r2SCAN gives barium hexafluoropalladate (R-3m) a shear modulus of 25 GPa and a Young's modulus of 65 GPa.
r2SCAN with independent particles and HSE06's gap, at 589 nm gives Mg2AsI6Br (P-1) a birefringence at 589 nm, if that lies below the direct gap of 0.160 and a refractive index at 589 nm, if that lies below the direct gap of 2.02.
r2SCAN+rVV10 predicts that Bi4Ba5 (Cmce) (ISPIN = 1) has a calculated least direct gap of 0.55 eV.
r2SCAN+rVV10 gives TiCu2K2S4 (P4_2/mcm) a density of 3.29 g/cm³, an energy above competing phases of -60 meV/atom and a cohesive energy of 4.27 eV/atom.
GW (G0W0 from r2SCAN) gives Al4ZnON4 (R3m) a calculated band gap of 5.0 eV.
r2SCAN gives MgCuS2 (R3m) a contrast of the reflectance between polarisations at 633 nm of 32 points, a mean ε2 of the transitions between bands from 800 to 2500 nm of 8.1, a mean absorption of a small sphere in water from 700 to 1350 nm of 36.1 μm² per μm³ and a mean absorption of a small sphere in water from 400 to 700 nm of 8.5 μm² per μm³.
r2SCAN gives the (11-1) RuZnO4 surface (P2/c) a work function of 6.6 eV.
r2SCAN+rVV10 predicts that Hg2TeF5 (C2) has a magnetic moment of 0.0 μB/atom.
r2SCAN+rVV10 gives MgPdO3 (P-31c) a volume of 10 Å³/atom.
r2SCAN predicts that ScMgCu2 (Fm-3m) has a calculated band gap of 0.0 eV.
r2SCAN gives Y6C2O2N (P-3m1) a density of 5.39 g/cm³, an energy above competing phases of 31 meV/atom, a cohesive energy of 6.35 eV/atom and a states at Fermi level of 0.22 per eV per atom.
r2SCAN+U predicts that V3O3Cl2F (I4/m) (remark: the magnetic order is undecided) has a largest atomic moment of 1.53 μB, a magnetisation of 0.15 T and a lead of parallel spins over the best other order of -1 meV per magnetic atom.
r2SCAN gives ScTl2Li2CsF8 (P-3m1) a bulk modulus of 42 GPa.
r2SCAN predicts that Ga2InLi (P4/mmm) has a lowest optical vibration at Γ of 57 cm⁻¹ and a highest vibration at Γ, without the longitudinal shift of 295 cm⁻¹.
r2SCAN+rVV10 predicts that BeCdSi2N4 (Pmn2_1) has a formation energy of -1.0 eV/atom.
HSE06+D3 predicts that Cu2SrSiTe4 (I-42m) has a calculated least direct gap of 0.30 eV, a density of 5.84 g/cm³ and an energy above competing phases of 65 meV/atom.
DD-RSH-CAM with spin-orbit coupling predicts that AlGaO3 (Cc) has a calculated band gap of 7.8 eV. In the lab, AlGaO3 (alloy, R-3c) shows a band gap of 6.45 eV (film, XPS energy-loss onset).
r2SCAN gives the (24-1) surface of Ta2W3Si10 (C2/m) a surface energy of 2.2 J/m2.
r2SCAN with the coupling to phonons predicts that AlZnCaGe2 (P3m1) (spin-orbit: if heavy) has a Sommerfeld coefficient γ in r2SCAN, with any correction for spin-orbit coupling of 5.68 mJ/(mol K²).
r2SCAN+U predicts that nickel chlorate (P2_1) has a bulk modulus of 23 GPa.
r2SCAN gives Mo2VCa2Rb3O12 (C2/c) a bulk modulus of 38 GPa.
r2SCAN predicts that WLu2O6 (P2/c) has a density of 9.75 g/cm³, an energy above competing phases of -48 meV/atom and a cohesive energy of 7.02 eV/atom.
r2SCAN predicts that AlBiCl6 (R3) has a formation energy of -1.5 eV/atom.
PBEsol gives Al2GaTa (I4/mmm) a bulk modulus of 143 GPa.
r2SCAN+rVV10 gives copper aluminum telluride (Pmc2_1) a formation energy of -0.4 eV/atom.
rev-vdW-DF2 gives trifluorosulfonium tetrafluoroborate (P2_12_12_1) a volume of 16 Å³/atom. In experiments on (SF3)(BF4) (Pnma), the volume is 13.77 Å³/atom (diffraction).
r2SCAN+rVV10 gives the (111) beta-beryllium iodide surface (remark: perhaps lowered by a distortion) a surface energy of 0.2 J/m2.
PBEsol+U, on the structure from r2SCAN+rVV10, of the electrons alone, at long wavelengths predicts that FeBa2SbS5 (Pnma) has a birefringence of 0.029 and a refractive index of 2.708.
r2SCAN gives Tc6Nb11H (I-4m2) a magnetic moment of 0.0 μB/atom.
r2SCAN+rVV10 gives RhGaSe3 (R3m) a formation energy of -0.6 eV/atom.
r2SCAN gives BiAcO4 (I4_1/amd) a formation energy of -1.9 eV/atom.
r2SCANh predicts that AlZnON (P4_12_12) has a magnetic moment of 0.0 μB/atom.